Calculated properties

| formula | space group | theory | result | experiment |
|---|---|---|---|---|
| CdBaOSe | Cmcm, #63 | hybrid DFT (HSE06) | calculated least direct gap 2.18 eV; calculated band gap with spin-orbit coupling 2.15 eV | - |
| MgK₂SiSe₄ | C2, #5 | HSEsol | calculated least direct gap 3.42 eV; calculated band gap with spin-orbit coupling 3.41 eV; density 3.11 g/cm³; energy above competing phases 20 meV/atom | - |
| RbKSiO3 | Ama2 | hybrid DFT (HSE06) | calculated least direct gap 5.47 eV | - |
| Ga₂CuAgSe₄ | I4̄2m, #121 | hybrid DFT (HSE06) | calculated least direct gap 0.83 eV; density 5.52 g/cm³; energy above competing phases 32 meV/atom | - |
| ordered Mg₀.₂Hg₀.₄Cd₀.₄Te | I4̄m2, #119 | hybrid DFT (HSE06) | calculated least direct gap 1.16 eV | - |
| Ba₃Si₄P₆ | P2₁/m, #11 | hybrid DFT (HSE06) | calculated least direct gap 1.08 eV; calculated band gap with spin-orbit coupling 1.08 eV | - |
| Mg₆SiO₈ | Fm3̄m, #225 | hybrid DFT (HSE06) | calculated least direct gap 6.86 eV | - |
| Li2HgGeSe2S2 | C2 | hybrid DFT (HSE06) | calculated least direct gap 2.27 eV; calculated band gap with spin-orbit coupling 2.19 eV | - |
| LiBH₃ | P2₁/c, #14 | hybrid DFT (HSE06) | calculated least direct gap 6.80 eV | - |
| beta-GaLiO₂ | - | DFT (r2SCAN) | calculated least direct gap 3.92 eV | band gap = 5.2 eV |
| W₂BiKO₈ | C2/c, #15 | hybrid DFT (HSE06) | calculated least direct gap 3.95 eV | - |
| MoYN₃ | C2/c, #15 | hybrid DFT (HSE06) | calculated least direct gap 3.20 eV | - |
| Sr2La2O5 | Cmce | hybrid DFT (HSE06) | calculated least direct gap 4.95 eV; calculated band gap with spin-orbit coupling 4.91 eV | - |
| Be₂ZnTe₃ | Imm2, #44 | HSE06+D3 | calculated least direct gap 2.77 eV; density 5.57 g/cm³; energy above competing phases 13 meV/atom | - |
| Ag₂BaTe₂ | Pnma, #62 | hybrid DFT (HSE06) | calculated least direct gap 1.47 eV; calculated band gap with spin-orbit coupling 1.31 eV | - |
| BaGa2GeSe6 | P1 | hybrid DFT (HSE06) | calculated least direct gap 2.88 eV; density 4.95 g/cm³; energy above competing phases 20 meV/atom | BaGa2GeSe6 (alloy, R3): band gap = 2.22 eV; BaGa2GeSe6 (trigonal, R3): density = 5.201 g/cm³ (X-ray density) |
| cubic Rb₂Te | - | hybrid DFT (HSE06) | calculated least direct gap 2.85 eV | - |
| K3Au3Sb2 | R-3m | DFT (PBEsol) | calculated least direct gap 0.83 eV | - |
| Zn₂PbF₆ | P3̄1m, #162 | hybrid DFT (HSE06) | calculated least direct gap 6.16 eV | - |
| Be₂CdSe₃ | Fdd2, #43 | hybrid DFT (HSE06) | calculated least direct gap 3.34 eV; calculated band gap with spin-orbit coupling 3.23 eV | - |
| Sr₃Cs₂Br₈ | C2/m, #12 | hybrid DFT (HSE06) | calculated least direct gap 5.79 eV | - |
| BiSiTe₃ | P3̄1m, #162 | hybrid DFT (HSE06) | calculated least direct gap 1.26 eV | BiSiTe3 (R-3): band gap = 0.25 eV (infrared absorption edge) |
| Ba₂ZnP₂O₈ | C2/m, #12 | hybrid DFT (HSE06) | calculated least direct gap 5.70 eV | - |
| CS₂O₃F₂ | P3₁21, #152 | hybrid DFT (HSE06) | calculated least direct gap 4.15 eV | - |